DFT results

With LDA, we obtain for Sr3Zn [P4/mmm] (+3% biaxial strain in the (001) plane) a volume per atom of 35.5 Å³/atom.

With PBEsol, we obtain for Mg2Ge3 [Pnnm, #58] a volume per atom of 20.5 Å³/atom.

With HSE12s, we obtain for BaZnSb2 [P4/nmm] a volume per atom of 30.4 Å³/atom.

With LDA, we obtain for 1T-HfSe2 [P-3m1, #164] (+1.5% strain applied along the [1-100] axis) a volume per atom of 23.2 Å³/atom.

Calculations on CuSbF6 [R-3, #148] with rev-vdW-DF2 yield a volume per atom of 14.1 Å³/atom.

With PBEsol, we obtain for V2CoAl [Immm, #71] a volume per atom of 12.2 Å³/atom.

With Stillinger-Weber (force field), we obtain for Zn4Hg3Se3Te4 [R3m] a volume per atom of 27.7 Å³/atom.

With HSE06, we obtain for Ba4W2SO7 [C2/m, #12] a volume per atom of 16.7 Å³/atom.

With GFN1-xTB (tight binding), we obtain for NbWMoS6 [Cm] (remark: doubtful: it relaxed to a cell whose proportions differ from the given one's by over 8%) a volume per atom of 16.7 Å³/atom.

With MACE-MPA-0 (machine-learned potential), we obtain for CaFe2B2 [I4/mmm, #139] (at p = 2 GPa) a volume per atom of 12.5 Å³/atom.

With PBEsol, we obtain for Y3AlTe6 [R-3, #148] (at p = 2 GPa) a volume per atom of 29.4 Å³/atom.

Calculations on Hf5TaSiC3 [P3m1, #156] with revTPSS yield a volume per atom of 15.7 Å³/atom.

With HSE06, we obtain for Np [P4/nmm, #129] (under biaxial strain of +2% in the (001) plane) a volume per atom of 18.2 Å³/atom. Experiment gives unstrained Np (Pnma) a volume of 19.22 Å³/atom (diffraction).

With MACE-MPA-0 (machine-learned potential), we obtain for Cr4FeIr4 [Imm2, #44] a volume per atom of 13.1 Å³/atom.

Calculations on L10 NiPd [P4/mmm, #123] with r2SCAN yield a volume per atom of 12.9 Å³/atom.

With PBEsol, we obtain for Ag3Hg [Pm-3m, #221] a volume per atom of 17.6 Å³/atom.

Calculations on YGaH6 [Fm-3m, #225] with HSE06 yield a volume per atom of 14.2 Å³/atom.

Calculations on MnFe3Pt12 [Im-3m, #229] with r2SCAN (remark: not the ground state) yield a volume per atom of 14.8 Å³/atom.

With PBEsol, we obtain for HfZr3Co4 [Pmmm, #47] a volume per atom of 15.3 Å³/atom.

With PBEsol, we obtain for TiTaRh5Pt [Pmm2] a volume per atom of 14.1 Å³/atom.

With r2SCAN, we obtain for PuSb [P4/mmm, #123] a volume per atom of 27.1 Å³/atom. As measured, PuSb (Fm-3m) has a volume of 30.39 Å³/atom (diffraction).

Calculations on Zr4Pt4SiGe3 [Pm, #6] with PBEsol yield a volume per atom of 16.6 Å³/atom.

Calculations on InTaNi2 [P4/mmm, #123] with mBEEF yield a volume per atom of 14.8 Å³/atom.

Calculations on Ag2CeN2 [P-3m1] (-1.2% biaxial strain in the (0001) plane) with MACE-MPA-0 (machine-learned potential) yield a volume per atom of 15.6 Å³/atom.